Calculated properties

r²SCAN run on LaPoF (space group P63/mmc) finished: calculated band gap = 1.0 eV
HSE06 run on MgAs2O6 (space group P-31m) finished: calculated band gap = 5.3 eV
HSE06 run on ordered Cd0.2Zn0.8Te (space group P3m1) finished: calculated band gap = 1.8 eV
HSE06 run on ZrNbO4 (space group C2/m) finished: calculated band gap = 1.4 eV
QSGW run on wolframite-type MgWO4 (space group P2/c) finished: calculated band gap = 6.5 eV [experimental value: band gap 4.06 eV (wolframite, direct, optical absorption)]
HSE06 run on Ba3Y2O6 (space group I4/mmm) finished: calculated band gap = 4.0 eV
r²SCAN run on BiCrO4 (space group I41/amd) finished: calculated band gap = 0.0 eV
r²SCAN run on SrLa2Mn6Ge6 (space group I4/mmm) finished: calculated band gap = 0.0 eV
r2SCAN+rVV10 run on CuMn3Cl8 (space group C2/m) finished: calculated band gap = 0.0 eV
r2SCAN+U run on Sr2CrNbO6 (space group P63/mmc) finished: calculated band gap = 2.1 eV [experimental value: Sr2CrNbO6 (Fm-3m): band gap 2.36 eV (diffuse reflectance)]
HSE06 run on Tl2CdGeTe4 (space group I-42m) finished: calculated band gap = 0.9 eV
HSE06 run on Ag3SbO4 (space group P4122) finished: calculated band gap = 1.2 eV
HSE06 run on MgZnTi2O6 (space group R3) finished: calculated band gap = 5.0 eV
r²SCAN run on Zr8Al (space group I4/mmm) finished: calculated band gap = 0.0 eV
evGW0 run on Mg3ZnO4 (space group Pm-3m) finished: calculated band gap = 5.5 eV
r2SCAN0 run on AgSbSiO5 (space group C2/c) finished: calculated band gap = 4.2 eV